First-principles data

| Crystal | Space group | Theory | Remark | Result | measured |
|---|---|---|---|---|---|
| tetragonal ordered Sr₀.₅Ca₀.₅CuSb₂ | P4mm, tetragonal | r2SCAN+rVV10 | - | mean atomic volume 25 Å3/atom | - |
| ThSe | Pm-3m | r2SCAN | - | mean atomic volume 25 Å3/atom | ThSe (Fm-3m): volume 25.35 Å³/atom (diffraction) |
| ScCl3 | R-3 | r2SCAN | - | E_f -2.4 eV atom⁻¹ | formation enthalpy -925.1 kJ/mol (298 K) |
| orthorhombic SrAgCd | Imm2, orthorhombic | PBEsol | - | resistivity of a square wire of width 8 nm at room temperature 24.0 uOhm cm | - |
| monoclinic anhydrous sodium thiosulfate | Cm, monoclinic | r2SCAN+rVV10 | - | computed E_gap 4.7 eV | - |
| rhombohedral MgGeTe₂ | R3̄m, rhombohedral | r2SCAN+rVV10 | without LO-TO splitting | ω_max(Γ) 215 1/cm | - |
| CsZnF3 | Pm-3m | HSE06 | - | computed smallest direct band-gap energy E_g,dir 6.71 eV | - |
| hexagonal BaSn₃ | P6₃/mmc, hexagonal | r2SCAN | - | α²F-weighted log-average phonon energy from r2SCAN 7.3 meV; r2SCAN London penetration depth λ_L in the clean limit 50 nm; ξ_clean (r²SCAN) 264 nm; Fermi-surface variation of the superconducting energy gap Δ calculated with r2SCAN 50 %; r2SCAN-calculated λ × mean-squared phonon energy 60 meV² | - |
| orthorhombic La₂NiO₄ | Immm, orthorhombic | r2SCAN+U | - | mass density 6.55 g/cm³; ΔE vs. competing phases 88 meV/atom | La2NiO4 (Fmmm): density 7.02 g/cm³ (powder, 298 K, from literature cell parameters, X-ray density) |
| monoclinic Ra₂TiO₄ | P2₁/c, monoclinic | HSE06 | - | net magnetic moment μ 0.0 μ_B/atom | - |
| cubic CaCoSn₃ | Pm3̄m, cubic | r2SCAN | - | mass density 6.07 g/cm³; ΔE vs. competing phases 319 meV/atom; crystal binding energy relative to isolated atoms 3.33 eV atom⁻¹; density of states at the Fermi energy 0.46 per eV per atom | - |
| orthorhombic hafnium nitride iodide | Pmmn, orthorhombic | HSE06 | - | computed smallest direct band-gap energy E_g,dir 2.62 eV | - |
| cubic MnRu | Pm3̄m, cubic | r2SCAN | - | net magnetic moment μ 1.6 μ_B/atom | - |
| monoclinic NaPSe₂ | Pm, monoclinic | r2SCANh | - | E_f -0.6 eV atom⁻¹ | - |
| rhombohedral Zr₂AsS | R3̄m, rhombohedral | r2SCAN+rVV10 | - | computed E_gap 0.0 eV | - |
| cubic Li₂ScAl | Fm3̄m, cubic | r2SCAN | - | net magnetic moment μ 0.0 μ_B/atom | - |
| Cu2Al3TaS8 | R-3m | r2SCAN | - | net magnetic moment μ 0.0 μ_B/atom | - |
| CaInCl4 | C2/m | r2SCAN+rVV10, averaged at 300 K | - | direction-averaged hole mass 2.17 m₀ | - |
| ScTiB2Cl2 | P3m1 | PBEsol | - | mean atomic volume 15 Å3/atom | - |
| HgCd2 | Cmmm | r2SCAN | - | mean atomic volume 23 Å3/atom | - |
| Ru3Rh3Ge8 | C2 | PBEsol, from the Fermi surface | - | average plasma frequency ω_p 2.00 eV | - |
| monoclinic Ba₂SrWO₆ | C2/m, monoclinic | DD-r2SCANH with spin-orbit coupling | - | computed E_gap 5.3 eV | - |
| half-Heusler magnesium silver antimonide | - | r2SCAN | - | E_f -0.3 eV atom⁻¹ | - |
| orthorhombic AgZnAl | Ama2, orthorhombic | r2SCAN | - | E_f 0.0 eV atom⁻¹ | - |